According to PET-OMat-S (machine-learned potential), AgY3S3TeSe (P-6) has an enthalpy of formation of -1.2 eV atom⁻¹.
At the rev-vdW-DF2 level, WSnSe4 (P-6m2) (+2.4% biaxial (0001) strain at constant perpendicular cell length) shows an average nearest-neighbor distance of 2.675 Å, a shortest Se nearest-neighbour distance of 2.615 Å and a maximum first-shell bond length around selenium of 2.735 Å.
At the vdW-DF-C09 level, Pd3Pt2NiSi3 (Pm) shows a mean atomic volume of 14 Å^3/atom.
At the PBE level, TiO2 (P4_2/nmc) shows a mean atomic volume of 10 Å^3/atom. As measured, TiO2 (P42/mnm) has a volume of 10.41 Å³/atom (diffraction).
At the LDA level, an atomically thin sheet of VReS4 shows an electron effective mass of 0.53 mₑ.
According to SevenNet-0 (machine-learned potential), ordered AlP0.75As0.25 (Cm) has an enthalpy of formation of -0.6 eV atom⁻¹.
At the HSE06@PBE level, MoSSe (Cm) shows a calculated band gap E_g of 1.2 eV. In experiments on MoSSe (P3m1), the optical gap is 1.68 eV (film, 1 layer, photoluminescence).
At the PBE level, Y2InGaO6 (P-6m2) (at 1.5 GPa) shows a cell parameter a of 3.617 Å, a cell parameter along the c axis of 11.93 Å, a volumetric mass density of 5.630 g cm⁻³, an average nearest-neighbor distance of 2.076 Å, a shortest O nearest-neighbour distance of 1.875 Å and a maximum first-shell bond length around oxygen of 2.314 Å.
At the r2SCAN+D3(BJ)-ATM level, 1T-PtSe2 (P-3m1) (-1.2% uniaxial strain along [1-100]) (remark: doubtful: it relaxed to a cell whose proportions differ from the given one's by over 8%) shows a mean atomic volume of 22 Å^3/atom. Measurements on unstrained PtSe2 (P-3m1) find a volume of 20.18 Å³/atom (diffraction).
According to PET-OMat-S (machine-learned potential), AlCu (R-3m) (+2.4% uniaxial deformation along [0001]) has a strain energy per atom of 5.741 meV/atom and a uniaxial tensile stress (negative in compression) of 5.278 GPa.
According to PBEsol, CuAu-I ordered Ga0.5In0.5As ((001) in-plane biaxial strain of +0.5%) has a lattice strain Δd/d_0 of the (001) planes of -0.514 %.
According to r2SCAN, rock-salt SnTe (Fm-3m) has a K_0 of 44 GPa. Measurements on SnTe (Fm-3m) find a bulk modulus of 42 GPa (NaCl type, mean cation polyhedral modulus, equals crystal's by symmetry).
At the PBEsol level, NbZr2Te6 (C2/m) shows a volumetric mass density of 7.072 g cm⁻³, an average nearest-neighbor distance of 2.832 Å, a cell parameter a of 19.65 Å, a b-axis length of 3.776 Å, a cell parameter along the c axis of 6.588 Å and a conventional unit cell angle β of 90.09 deg.
At the rigid-ion Morse (force field) level, Ruddlesden-Popper Sr2ZrO4 (I4/mmm) shows a frequency of the lowest Γ-point optical mode (negative values denote imaginary frequencies) of 73.35 cm⁻¹.
According to PBE, TaNbWC3 (I4mm) has a mean atomic volume of 11 Å^3/atom.
At the GFN1-xTB (tight binding) level, ordered Ge0.5Si2.5N4 (R-3m) (under 12 GPa pressure) (remark: doubtful) shows a directionally averaged hole effective mass (harmonic mean) of 3.536 mₑ.
According to PBEsol, In2GeGa2Te5 (R3m) (-1.5% biaxial strain in the (0001) plane) has a density of electronic states g(E) within roughly 0.2 eV on either side of the Fermi level of 0.420 states/eV per atom and a mean in-plane stress (negative in compression) of -0.972 GPa.
At the GW (G0W0@PBE) level, ordered Hf0.25Zr0.75O2 (P-4m2) ((001) in-plane biaxial strain of +1.5%) shows a calculated band gap E_g of 5.3 eV.
According to PBEsol, NaCuZnO2 (I4mm) (under 7.5 GPa pressure) has a cell parameter a of 3.083 Å, a cell parameter along the c axis of 11.82 Å, a volumetric mass density of 5.435 g cm⁻³, an average nearest-neighbor distance of 1.928 Å and a Cu-site bond length averaged over the 5 nearest neighbours of 2.184 Å.
According to EAM (force field), CuAl2-type Zr2Ni (+3% biaxial (100) strain at constant perpendicular cell length) has a strain energy per atom of 23.17 meV/atom and a mean in-plane stress (negative in compression) of 6.394 GPa.
According to MS2, an atomically thin sheet of WSSe (ε_biax = +0.75% in plane) (remark: doubtful) has an electron affinity χ of 4.2 eV.
At the PET-MAD-S 1.6 (machine-learned potential) level, Si3Ge2Sn (P3m1) (remark: without LO-TO splitting) shows a maximum zone-center phonon frequency (no LO-TO splitting) of 471 cm⁻¹.
At the PBEsol level, Na6BiSbO8 (P2) (-4.5% biaxial strain in the (100) plane, other dimensions held) shows a strain energy per atom of 29.56 meV/atom and a mean in-plane stress (negative in compression) of -8.858 GPa.
At the revPBE level, gamma′-Fe4C (treated as non-magnetic) shows a density of electronic states g(E) within roughly 0.4 eV on either side of the Fermi level of 2.068 states/eV per atom.